Simulation summary

| formula | symmetry | measured | method | volume [Å³/atom] |
|---|---|---|---|---|
| MoNi2Rh | Pmm2 | - | r2SCAN meta-GGA | 12.5 |
| In₂BiAs | I4̄2d | - | r2SCAN+rVV10 | 32.6 |
| Nd3AlO6 | Cmc21 | - | r2SCAN meta-GGA | 14.7 |
| rhombohedral K₂Sn₂O₃ | - | volume 21.28 Å³/atom (diffraction) | HSE06 hybrid DFT | 21.6 |